Computed values

Calculations on GaInO₃ (space group R32) ((0001) plane strained biaxially by -2.25%, remaining dimensions unchanged) with PET-OMat-S (machine-learned potential) yield an E_strained − E_unstrained of 17.05 meV per atom and a mean in-plane stress σ_∥ (positive = tensile) of -10.98 GPa.
Calculations on 4H-SiC (space group P6₃mc) (+2% axial strain in the [112̄0] direction) with MACE-MPA-0 (machine-learned potential) yield an E_strained − E_unstrained of 5.312 meV per atom and a uniaxial stress (tension positive) of 8.034 GPa.
With MACE-MPA-0 (machine-learned potential), we obtain for Sn₃Pb₄Te₇ (space group C2/m) (+3% axial strain in the [100] direction) an E_strained − E_unstrained of 6.426 meV per atom and a uniaxial stress (tension positive) of 1.958 GPa.
Calculations on NiPtFe₆ (space group P4/mmm) with DFT-LDA yield a net magnetization of 2.1 Bohr magnetons per atom.
With DFT (r2SCAN), we obtain for CSi₃ (space group P4̄m2) (under +6.75% shear between [100] and [001]) an electronic DOS g(E_F) of 0.086 states/eV per atom.
With optB86b-vdW, we obtain for an ultrathin sheet of CrWSn₂S₈ (under an in-plane biaxial strain of +1.5%) a calculated energy band gap of 0.0 eV.
Calculations on chalcopyrite AgGaSe2 (space group I-42d) with DFT (r2SCAN) yield a G_Hill of 15.31 GPa, an aggregate Young's modulus Y (VRH) of 42.23 GPa, an elastic constant C11 of 77.20 GPa, an elastic constant C12 of 51.05 GPa and an elastic constant C13 of 50.87 GPa. Measurements on it find a C11 of 80.1 GPa (inelastic neutron scattering), a C12 of 51.6 GPa (inelastic neutron scattering) and a C13 of 52.6 GPa (inelastic neutron scattering).
With DFT (PBEsol), we obtain for Cu₄KSe₃ (space group P4/mmm) (+2.4% axial strain in the [100] direction) a calculated energy band gap of 0.0 eV. As measured, unstrained Cu4KSe3 (P4/mmm) has a band gap of 0 eV (metallic, no gap).
With DFT (r2SCAN), we obtain for a sheet of ScBCO (remark: doubtful) a VBM depth below vacuum of 4.6 eV.
Calculations on NbLaBa₂S₆ (space group C2/m) (biaxial ε_∥ = +1.6%, (001) plane) with DFT (PBE) yield a hole eff. mass (directional harmonic avg.) of 1.320 mₑ, an E_strained − E_unstrained of 2.529 meV per atom and a mean in-plane stress σ_∥ (positive = tensile) of 0.960 GPa.
With DFT (r2SCAN), we obtain for Cd₂Pb₈S₅Te₅ (space group Cm) (-2% axial strain in the [100] direction) a calculated lowest direct band-gap energy E_dir of 1.193 eV.
Calculations on VWO₄ (space group I4̄m2) with PET-OMat-S (machine-learned potential) yield a bulk modulus B of 166 GPa.
Calculations on A15 V₃Ge (biaxial ε_∥ = -4.5%, (001) plane) with DFT-LDA yield a volume of 12 Å^3/atom. In the lab, unstrained V3Ge (Pm-3n) shows a volume of 13.61 Å³/atom (diffraction).
With rev-vdW-DF2, we obtain for AlAg₂BC₂ (space group P6̄m2) (constrained to the Na₂AlBC₂ lattice) a mean density of states in a window of roughly ±0.2 eV centred on E_F of 0.248 states/eV per atom.
With DFT (PBE), we obtain for Al2Ga3As5 (space group R3m) a density of 4.476 g/cm^3, a mean distance to the closest neighbouring atom of 2.485 Å, an a of 4.061 Å, a unit-cell parameter c of 49.71 Å and a ⟨d⟩ from the Al site to its 4 NNs of 2.483 Å.
Calculations on ZnCdS₂ (space group P3m1) with PBE+D3 yield a G_Hill of 22.61 GPa, an aggregate Young's modulus Y (VRH) of 60.86 GPa, an elastic constant C11 of 94.04 GPa, an elastic constant C12 of 50.68 GPa and an elastic constant C13 of 46.00 GPa.